Simulation summary

DFT-PBE gives a nanosheet of WNbS2Se2 an E_f of -0.82 eV per atom.
PW91 predicts that a nanosheet of GaSe has a CBM effective mass of 0.15 m_0.
DFT-PBEsol gives a sheet of CuGaSeTe (remark: doubtful) a WF of 4.88 eV.
Measurements on LaCl3 (P63/m) find a highest zone-centre phonon of 217 cm⁻¹ (Raman scattering). DFT-PBE predicts that hexagonal LaCl3 (space group P63/m) (remark: without LO-TO splitting) has an ω_max(Γ) of 240 cm^-1.
DFT-PBE gives CoWP (space group Pnma, no. 62) (under an applied pressure of 3 GPa) a density of states within about 0.4 eV of the Fermi energy of 0.632 states/eV per atom.
LAK predicts that Fe3Pd (space group Cmmm, no. 65) (under an applied pressure of 3 GPa) has a net magnetization of 2.20 μB per atom.
DFT-PBE gives LiFeS2O8 (space group C2/m, no. 12) (under an applied pressure of 2 GPa) a net magnetization of 0.42 μB per atom.
DFT-r2SCAN predicts that HfZrTi2Ge4Si4 (space group C222) (+0.75% uniaxial strain along [010]) has an a-axis length of 8.641 Å, a b lattice parameter of 8.915 Å, a lattice constant c of 5.022 Å, a density of 6.596 g/cc, a mean distance to the closest neighbouring atom of 2.640 Å and a shortest Ti–X distance (X in the first shell) of 2.668 Å.
PBE+D3(BJ) gives LiCuBr2 (space group P-4m2, no. 115) ((001) plane strained biaxially by +1.5%, remaining dimensions unchanged) a mean distance to the closest neighbouring atom of 2.496 Å, a shortest Li–X distance (X in the first shell) of 2.496 Å and a largest Li–ligand distance in the first coordination shell of 2.496 Å.
PET-MAD-S 1.6 (machine-learned potential) gives In4Al3P7 (space group R3m, no. 160) a bulk elastic modulus of 71 GPa.
mBJ predicts that NaAsSeTe (space group P3m1, no. 156) has a theoretical lowest direct band-gap energy E_dir of 0.853 eV.
MACE-MPA-0 (machine-learned potential) predicts that InCu3O2 (space group Cmme, no. 67) has a modulus of rigidity (Hill average) of 7.37 GPa, a Young's modulus (Voigt–Reuss–Hill average) of 21.35 GPa, a Poisson's ratio (Voigt–Reuss–Hill average) of 0.448, a longitudinal wave velocity of the polycrystalline aggregate of 3.637 km/s, a transverse wave speed cT in a polycrystalline solid of 1.116 km/s and a Debye temperature from elastic constants of 150.9 K.
HSEsol gives LaY2TiO6 (space group P3m1, no. 156) a net magnetization of 0.10 μB per atom.
HSE06@PBE predicts that a sheet of Mo2Se3S (remark: doubtful) has a conduction band minimum below the vacuum level of 3.60 eV.
DFT (LDA) gives KNa3Ga6 (space group I4mm) (remark: doubtful: the k-mesh, or the interpolation on it, may be too coarse) a density of states within about 0.2 eV of the Fermi energy of 0.075 states/eV per atom.
As measured, unstrained GaN (wurtzite, P63mc) has a band gap of 3.4 eV (at Γ). PBE0@PBE predicts that hexagonal GaN (biaxially strained by +2.4% in the (11-20) plane) has a theoretical lowest direct band-gap energy E_dir of 3.376 eV.
DFT-r2SCAN gives Ga3Al3As5Sb (space group P3m1, no. 156) a lowest zone-center optical phonon frequency (negative if imaginary) of 39.25 cm^-1.
DFT-PBE gives Li2ZnOSe (space group P4/mmm, no. 123) (uniaxial [100] strain of +1.2%) a theoretical lowest direct band-gap energy E_dir of 0.355 eV.
DFT-r2SCAN gives a nanosheet of WTe2 (uniaxial strain of +1.6% in the sheet plane, transverse to the shortest primitive vector, no Poisson relaxation) a theoretical band gap of 1.24 eV.
HSE06@PBE predicts that zinc-blende HfC (space group F-43m) (remark: doubtful: the step to a band edge, which was taken from another method's bands, may not hold here) has a theoretical band gap of 1.00 eV.
SevenNet-l3i5 (machine-learned potential) gives cubic BaTiO3 (space group Pm-3m, no. 221) a lowest zone-center optical phonon frequency (negative if imaginary) of -236.0 cm^-1.
DFT-PBE predicts that a sheet of HfTe2 has a density of states within about 0.2 eV of the Fermi energy of 0.238 states/eV per atom and a mean in-plane stiffness (2D Young's modulus) of 43.61 N/m.
DFT-PBEsol gives Cs2LiGaCl6 (space group Fm-3m, no. 225) an E_f of -1.71 eV per atom.
DFT-PBEsol gives InGaAl2N4 (space group Cm, no. 8) a lowest zone-center optical phonon frequency (negative if imaginary) of 114.8 cm^-1, a one-third of the trace of the high-frequency dielectric tensor of 5.612 and a direction-averaged n(0) of 2.369.
As measured, Cs2O (anti-CdCl2 type, R-3m) has a formation enthalpy of -346 kJ/mol, or -1.2 eV/atom. DFT (LDA) gives Cs2O (space group Pnma, no. 62) (remark: doubtful: it includes the strain energy of another functional's geometry) an E_f of -1.23 eV per atom.
MACE-MPA-0 (machine-learned potential) predicts that YGa4BN6 (space group P3m1, no. 156) (remark: without LO-TO splitting) has an ω_max(Γ) of 998 cm^-1.
DFT-r2SCAN predicts that Mo2S3Te (space group P3m1, no. 156) has a theoretical band gap of 0.31 eV.
DFT-PBE gives Zn2SnGeN4 (space group Pc, no. 7) (uniaxial [001] strain of -0.75%) (remark: doubtful: the differences between the cells may be largely numerical noise or rounding) a reciprocal of the direction-averaged inverse hole effective mass of 0.274 m_0.
DFT-PBE gives LiIn (space group Fd-3m, no. 227) (fixed LiCd cell) a lowest zone-center optical phonon frequency (negative if imaginary) of 139.6 cm^-1.
DFT-PBEsol predicts that SmLaRh2Pt2 (space group Imm2, no. 44) (biaxially strained by -1.5% in the (001) plane) has a theoretical band gap of 0.00 eV.
PET-OMat-S (machine-learned potential) predicts that Ti5SnN6 (space group C2/m) has an E_f of -1.21 eV per atom.
DFT (LDA) predicts that TaSbO5 (space group Pmma) (at 8 GPa) has a V/N of 13.2 Å^3/atom.